compound & space group & case & theory & remark & highest-frequency Γ mode without LO–TO splitting [1/cm] & measured \\
\hline
carbon dioxide (CO$_2$) & Pbcn, no. 60 & under an applied pressure of 2 GPa & r2SCAN+D3(BJ) & without LO-TO splitting & 2414 & CO2 (alpha-CO2 (cubic), Pa-3): highest zone-centre phonon 2344 cm⁻¹ (film, 65 K, infrared transmission spectroscopy) \\
B$_8$AsP$_3$Sb$_4$ & C2, no. 5 & - & PET-OMAD-S (machine-learned potential) & without LO-TO splitting & 731 & - \\
CoRuSi & P4/nmm, no. 129 & - & SevenNet-l3i5 (machine-learned potential) & without LO-TO splitting & 436 & - \\
Al$_3$Cu$_2$CoHfScLi & Pm, no. 6 & - & PET-OMat-S (machine-learned potential) & without LO-TO splitting & 365 & - \\
PdGa2Br4Cl2 & I4/mmm & - & PET-OMAD-S (machine-learned potential) & without LO-TO splitting & 353 & - \\
ZnHgCd$_2$Te$_4$ & Cm, no. 8 & - & Stillinger-Weber (force field) & without LO-TO splitting & 256 & - \\
PZT 50/50 (Pb$_2$ZrTiO$_6$) & P4/mmm, no. 123 & - & MACE-MPA-0 (machine-learned potential) & without LO-TO splitting & 716 & - \\
TiHf$_4$C$_5$ & R-3m, no. 166 & - & PET-OMat-S (machine-learned potential) & without LO-TO splitting & 686 & - \\
La$_5$As$_4$P & R-3m, no. 166 & - & SevenNet-l3i5 (machine-learned potential) & without LO-TO splitting & 228 & - \\
InBPAs & Pmn2$_1$, no. 31 & - & DFT-r2SCAN & without LO-TO splitting & 680 & - \\
Fe$_2$YC$_6$ & P-31m, no. 162 & - & DFT-PBEsol & without LO-TO splitting & 1171 & - \\
Pb$_2$NbTiAs$_2$ & P4mm, no. 99 & - & PET-OMAD-S (machine-learned potential) & without LO-TO splitting & 269 & - \\
CuCoNi$_4$Ru$_2$ & C222, no. 21 & - & DFT-PBEsol & without LO-TO splitting & 306 & - \\
Ni$_3$Pt$_3$Co$_4$ & P3m1, no. 156 & - & PET-OMat-S (machine-learned potential) & without LO-TO splitting & 290 & - \\
Bi$_2$NiCoCe & P4/nmm, no. 129 & - & SevenNet-l3i5 (machine-learned potential) & without LO-TO splitting & 195 & - \\
BiAu$_2$Se & R-3m, no. 166 & - & PET-OMAD-S (machine-learned potential) & without LO-TO splitting & 117 & - \\
AgCs$_2$SiBr$_5$Cl & I4mm, no. 107 & - & PET-OMAD-S (machine-learned potential) & without LO-TO splitting & 248 & - \\
AlZnNSe & R3m, no. 160 & - & PBEsol+U & without LO-TO splitting & 530 & - \\
Sc$_4$ZnMnSe$_8$ & F-43m, no. 216 & - & PET-OMat-S (machine-learned potential) & without LO-TO splitting & 290 & - \\
CoNi7 & P-6m2 & - & DFT-PBEsol & without LO-TO splitting & 305 & - \\
C$_8$H$_4$N$_2$Se$_2$ & P2$_1$/c, no. 14 & under an applied pressure of 0.5 GPa & rVV10 & without LO-TO splitting & 3129 & - \\
Ag$_2$Ir$_2$Ca$_3$SrN$_2$ & Fmmm, no. 69 & - & DFT-HSE06 & without LO-TO splitting & 869 & - \\
Al$_2$MgSiO$_6$ & R3, no. 146 & - & SevenNet-l3i5 (machine-learned potential) & without LO-TO splitting & 744 & - \\
Sn$_5$NiU & P4/mmm, no. 123 & - & PET-OMat-S (machine-learned potential) & without LO-TO splitting & 151 & - \\